* BaAl4Se7 in Pc: r²SCAN formation energy -1.29 eV per atom
* iron trigallide in P4_2/mnm: OFR2 formation energy -0.20 eV per atom; vs experiment: formation enthalpy -99.2 kJ/mol (powder, 298 K, direct synthesis calorimetry)
* potassium copper sulfide KCu3S2 in C2/m: HSE06+D3 formation energy -0.61 eV per atom
* barium thulium zinc oxide BaTm2ZnO5 in Pnma: revPBE formation energy -2.74 eV per atom